Computed values

According to PET-OMat-S (machine-learned potential), Sb2GaN2As (P3m1) (on the lattice of In2GaN2As) (remark: without LO-TO splitting) has a highest optical phonon frequency at Γ of 459 cm^-1. At the DFT (LDA) level, NbAu2 (No. 139) shows a mean atomic volume of 17 Å^3/atom. When NbAu2 (P6/mmm) is measured, the volume is 16.69 Å³/atom (diffraction). According to MACE-MPA-0 (machine-learned potential), Cs3SeO4H (P-43m) has a longitudinal sound velocity v_l (polycrystalline) of 2.822 km s⁻¹, a transverse sound velocity v_t of the polycrystalline aggregate of 1.530 km s⁻¹ and an elastic-constant Debye temperature T_D of 171.6 K. According to LAK, MgCdS2 (No. 115) has a mean atomic volume of 25 Å^3/atom. According to DFT-r2SCAN, WP2 (No. 36) (biaxial ε_∥ = -2%, (100) plane) has a longest P–neighbour distance in the first coordination sphere of 2.132 Å and an out-of-plane strain ε_⊥ for the (100) orientation of 1.404 %. At the BLYP level, Sr2AuO2Br (No. 166) (remark: doubtful) shows a harmonic average of the effective mass of holes over crystal directions of 6.938 m_0. At the DFT (LDA) level, BaIr3B2 (No. 191) shows a ΔE_f of -0.4 eV per atom. At the DFT-r2SCAN level, Mg2Hg3Se3Te2 (R3m) (+1.5% biaxial strain in the (0001) plane) shows a mean atomic volume of 31 Å^3/atom. At the HSEsol level, V8Rh (No. 139) (ε_[001] = +2.4%, uniaxial) shows a density of states within about 0.2 eV of the Fermi energy of 0.727 states/eV per atom, a strain-induced change in total energy of 6.273 meV per atom and a uniaxial stress (tension positive) of 6.872 GPa. According to DFT-HSE06, ThSi2-type YSi2 (remark: without LO-TO splitting) has a highest optical phonon frequency at Γ of 449 cm^-1. According to PBEsol+DMFT, Ca2Rh3As (No. 166) has a largest paramagnetic-state d-shell local moment at long times of 0.061 μB, a highest instantaneous on-site magnetic moment of the d electrons of 1.089 μB and a quasi-particle mass in units of the bare band mass of 1.121. According to DFT-HSE06, ZnSiN2 (I-42d) (+3% biaxial strain in the (110) plane, other dimensions held) has an average nearest-neighbor distance of 1.844 Å, a minimum distance from Si to its nearest neighbors of 1.768 Å and a longest Si–neighbour distance in the first coordination sphere of 1.778 Å. According to OFR2, MoNiCu (I4mm) has a density of states within about 0.2 eV of the Fermi energy of 0.662 states/eV per atom and an average electron speed at the Fermi level of 4.515 10⁵ m/s. According to DFT-HSE06, MoP (No. 187) (+1.5% biaxial strain in (0001), no Poisson relaxation) has a density of states within about 0.2 eV of the Fermi energy of 0.313 states/eV per atom, an average electron speed at the Fermi level of 7.386 10⁵ m/s, a strain-induced change in total energy of 10.34 meV per atom and a mean in-plane stress σ_∥ (positive = tensile) of 7.503 GPa. At the BLYP level, Sc2AuIn (No. 123) shows a ΔE_f of -0.7 eV per atom. According to DFT (LDA), NaLiNb2S4 (No. 164) has a softest optical mode frequency at q = 0 (negative if unstable) of 59.74 cm^-1, an average ε_∞ of 11.44 and a direction-averaged n(0) of 3.382. According to DFT (LDA), CaZnOS (No. 186) (ε_[11-20] = +0.75%, uniaxial) has a calculated minimum direct band gap of 3.009 eV. Experimentally, unstrained CaZnOS (hexagonal, P63mc) has a band gap of 3.7 eV. According to DFT (LDA), Na2GaAlO4 (I-4) has a bulk modulus B of 82 GPa. According to DFT-PBEsol, Mg2HgZnTe2S2 (No. 42) has a ΔE_f of -0.7 eV per atom. According to PET-OMat-S (machine-learned potential), Rb2BaThSe4 (No. 10) has a bulk modulus B of 27 GPa. According to PBEsol on HSE06 bands+SOC, PbO (No. 44) has an isotropic average of the electron mobility at T = 300 K of 73.16 cm²/(V s), a mean electron mobility in the plane of strain at 300 K of 80.85 cm²/(V s) and an electron mobility μ_e normal to the strain plane at 300 K of 57.76 cm²/(V s). In the lab, PbO (P4/nmm) shows an electron mobility of 100 cm²/(V s) (300 K, Hall mobility, Hall effect). According to OFR2, HfZrPb4 (No. 2) has a mean atomic volume of 25 Å^3/atom. At the DFT-r2SCAN level, CaYRu2Si2 (No. 99) shows a ΔE_f of -0.8 eV per atom. At the DFT-HSE06 level, LiTiPdIn (F-43m) (remark: doubtful: it includes the strain energy of another functional's geometry) shows a ΔE_f of -0.6 eV per atom. At the SevenNet-l3i5 (machine-learned potential) level, Ta5V (No. 65) (biaxial ε_∥ = +1.5%, (010) plane) shows a mean atomic volume of 18 Å^3/atom. At the DFT-r2SCAN level, KTlBr2 (No. 123) shows a transverse sound velocity v_t of the polycrystalline aggregate of 1.285 km s⁻¹ and an elastic-constant Debye temperature T_D of 128.8 K. At the DFT (LDA) level, LiCuGa2Se4 (No. 82) shows an electron band mass of 0.11 m_0. At the DFT-HSE06 level, CrSbF6 (R-3) (+3% shear strain between [1-100] and [0001]) shows a maximum local spin moment of 2.595 μB, a strain-induced change in total energy of 1.338 meV per atom and a stress in shear of 0.928 GPa. According to r²SCANh, InAlP2 (No. 115) (biaxial ε_∥ = +3%, (100) plane) has a calculated minimum direct band gap of 1.954 eV. Experiment gives Al0.5In0.5P (alloy, F-43m) a smallest direct gap of 2.69 eV (film, 5 K). According to DFT-PBEsol, LaInO3 (P63/mmc) (at 16 GPa) has a softest optical mode frequency at q = 0 (negative if unstable) of 66.44 cm^-1. At the DFT-PBEsol level, In4Ni4BiSb3 (P-43m) shows a mean atomic volume of 20 Å^3/atom. At the HISS level, Cs2KAc3Te6 (C2/m) shows a calculated minimum direct band gap of 3.019 eV.